## tetragonal Sr15ZnGe16O48 (space group I4mm), non-spin-polarized
r²SCANh results
theoretical band gap: 2.0 eV

## Ag16Cu8MoP7Se32 (space group P1)
DFT-HSE06 results
theoretical band gap: 0.8 eV

## CsSmW2O8 (space group C2/c)
DFT-HSE06 results
remark: 4f levels left out
theoretical band gap: 5.1 eV

## monoclinic Ba8Ca7La8Bi8SnO48 (space group C2/m)
r²SCANh results
theoretical band gap: 0.1 eV

## K2P (space group R-3m)
GW (G₀W₀@r²SCAN) results
theoretical band gap: 0.9 eV

## orthorhombic BaErAgSe3 (space group Cmcm)
DFT-HSE06 results
remark: 4f levels left out
theoretical band gap: 2.0 eV

## orthorhombic ordered Mg0.75Cd0.25S (space group Cmmm)
DFT-HSE06 results
theoretical band gap: 2.7 eV

## monoclinic AsS2 (space group C2)
DFT-HSE06 results
theoretical band gap: 2.2 eV

## monoclinic Sn3GeO5 (space group P21)
r²SCANh results
theoretical band gap: 2.4 eV

## orthorhombic germanium monoxide (space group P212121)
DFT-HSE06 results
theoretical band gap: 1.5 eV

## monoclinic CdInF5 (space group C2/c)
DFT-HSE06 results
theoretical band gap: 5.4 eV

## Zn2BeSe3 (space group I-4m2)
DFT-HSE06 results
theoretical band gap: 3.1 eV

## orthorhombic SrAu2SiSe4 (space group C2221)
DFT-HSE06 results
theoretical band gap: 1.3 eV

## triclinic Cu7Sn4ReSe4S8 (space group P1)
DFT-HSE06 results
theoretical band gap: 0.0 eV

## tetragonal Mg2Rh5GeB2 (space group P4/mbm)
DFT-r2SCAN results
theoretical band gap: 0.0 eV

## rhombohedral cadmium metastannate
DFT-HSE06 results
theoretical band gap: 2.8 eV
experiment: band gap = 3.07 eV (ilmenite)

## orthorhombic copper(II) selenide (space group Cmcm)
DFT-PBEsol results
theoretical band gap: 0.0 eV

## half-Heusler yttrium platinum antimonide
DFT-HSE06 results
theoretical band gap: 0.9 eV
experiment: band gap = 0.16 eV (high-temperature resistivity)

## trigonal Hf8Sn(CN2)3N10 (space group P-3m1)
r²SCANh results
theoretical band gap: 2.6 eV

## orthorhombic Sr2ZnAsP (space group Cmc21)
DFT-HSE06 results
theoretical band gap: 1.2 eV

## monoclinic Ba2Sn3S8 (space group C2/m)
DFT-HSE06 results
theoretical band gap: 1.9 eV

## trigonal Li3NdP2 (space group P-3m1)
DFT-HSE06 results
remark: 4f levels left out
theoretical band gap: 0.6 eV

## β-lutetium pyrosilicate
DFT-HSE06 results
theoretical band gap: 6.5 eV
experiment: optical gap = 7.15 eV (10 K, exciton peak in synchrotron VUV luminescence excitation)

## hexagonal GST-147 (space group P-3m1)
optB86b-vdW results
theoretical band gap: 0.1 eV
experiment: GeSb4Te7 (amorphous): optical gap = 0.5 eV (film, optical transmission)